Calculations on ordered HgSe<sub>0.8</sub>Te<sub>0.2</sub> [#119] with r2SCAN yield a formation energy of -0.22 eV/atom.
Calculations on MgHgSeTe [P3m1] with PBEsol yield a formation energy of -0.53 eV/atom.
Calculations on Ba3SrTi2O8 [Amm2] with PBEsol yield a formation energy of -3.14 eV/atom.
Calculations on Nb3SnS8 [R3m] with MACE-MPA-0 (machine-learned potential) (remark: doubtful: it includes the strain energy of another functional's geometry) yield a formation energy of -0.74 eV/atom.
Calculations on SnInZnNi [#156] with r2SCAN (remark: doubtful: it includes the strain energy of another functional's geometry) yield a formation energy of -0.11 eV/atom.
Calculations on CdMn3Te4 [P-3m1] (spins ferromagnetic) with PBEsol (remark: doubtful: it includes the strain energy of another functional's geometry) yield a formation energy of -0.02 eV/atom.
Calculations on CuInO [#111] with r2SCAN yield a formation energy of -0.46 eV/atom.
With PET-MAD-S 1.6 (machine-learned potential), we obtain for AlMg<sub>5</sub>Li<sub>6</sub> [#156] a formation energy of -0.06 eV/atom.
Calculations on Sn<sub>2</sub>CGe [#160] with PBEsol yield a formation energy of 0.34 eV/atom.
In experiments on Mg2Y (P63/mmc), the formation enthalpy is -42.61 kJ/mol, or -0.1472 eV/atom (calorimetry). With LDA, we obtain for Mg<sub>2</sub>Y [#194] a formation energy of -0.08 eV/atom.
With PET-MAD-S 1.6 (machine-learned potential), we obtain for In<sub>3</sub>P<sub>2</sub>As [#25] a formation energy of -0.37 eV/atom.
Calculations on Ag<sub>2</sub>Sc [#139] with LDA yield a formation energy of -0.37 eV/atom.
With PET-MAD-S 1.6 (machine-learned potential), we obtain for ordered Ga<sub>0.5</sub>Al<sub>0.5</sub>N [#160] a formation energy of -1.15 eV/atom.
With r2SCAN+D3(BJ), we obtain for Sb<sub>3</sub>TeSe<sub>2</sub> [#164] (remark: doubtful: it includes the strain energy of another functional's geometry) a formation energy of -0.15 eV/atom.
Experimentally, MoO3 (Pnma) has a formation enthalpy of -745.3 kJ/mol (298 K, Kubaschewski thermochemical tables). With r2SCAN+rVV10, we obtain for epsilon-MoO<sub>3</sub> (remark: doubtful: it includes the strain energy of another functional's geometry) a formation energy of -2.11 eV/atom.
Measurements on HfO2 (phase not stated) find a formation enthalpy of -3.959 eV/atom. Calculations on rutile HfO<sub>2</sub> [#136] with PBE yield a formation energy of -3.55 eV/atom.
Calculations on Sn<sub>2</sub>CuAu [#162] with LAK (remark: doubtful: it includes the strain energy of another functional's geometry) yield a formation energy of 0.11 eV/atom.
With PBEsol, we obtain for ordered InAs<sub>0.5</sub>Sb<sub>0.5</sub> [#156] a formation energy of -0.10 eV/atom.
Calculations on MnCoLiO<sub>4</sub> [#74] with PBE+U yield a formation energy of -1.87 eV/atom.
Calculations on VBa<sub>3</sub>O<sub>5</sub> [#140] with PBE yield a formation energy of -2.66 eV/atom.
Calculations on SnInCu [#107] with AM05 yield a formation energy of 0.08 eV/atom.
With MACE-MPA-0 (machine-learned potential), we obtain for Zr<sub>2</sub>HfGeSe<sub>8</sub> [#25] a formation energy of -0.93 eV/atom.
With r2SCAN, we obtain for Sn<sub>3</sub>Ga<sub>3</sub>Au<sub>2</sub>Ir<sub>2</sub> [#6] (remark: doubtful: it includes the strain energy of another functional's geometry) a formation energy of -0.18 eV/atom.
With PBE, we obtain for Al<sub>2</sub>TiLa<sub>3</sub>O<sub>9</sub> [#123] (remark: doubtful: it includes the strain energy of another functional's geometry) a formation energy of -3.21 eV/atom.
Experimentally, SiO2 (alpha, P3121) has a formation enthalpy of -910.94 kJ/mol (298 K). Calculations on beta-quartz SiO<sub>2</sub> with r2SCAN yield a formation energy of -3.05 eV/atom.
With LAK, we obtain for AlCuNiNb [#99] (remark: doubtful: it includes the strain energy of another functional's geometry) a formation energy of -0.23 eV/atom.
Calculations on PbMgSe2 [P3m1] with PET-OMAD-S (machine-learned potential) yield a formation energy of -0.72 eV/atom.
With PBE+U, we obtain for Sc<sub>2</sub>EuSe<sub>4</sub> [#62] a formation energy of -2.09 eV/atom.
Calculations on ordered WS<sub>0.75</sub>Se<sub>1.25</sub> [#8] (Cm order with 40% unlike pairs) with PBE+D3(BJ) yield a formation energy of -0.70 eV/atom.
With MACE-MPA-0 (machine-learned potential), we obtain for NiPd<sub>2</sub>MoGe<sub>2</sub> [#115] a formation energy of -0.23 eV/atom.
When ScN (Fm-3m) is measured, the formation enthalpy is -285 kJ/mol (298 K). Calculations on B1 ScN with TPSS yield a formation energy of -2.03 eV/atom.
Calculations on Au<sub>2</sub>La [#191] with PET-OMat-S (machine-learned potential) yield a formation energy of -0.84 eV/atom.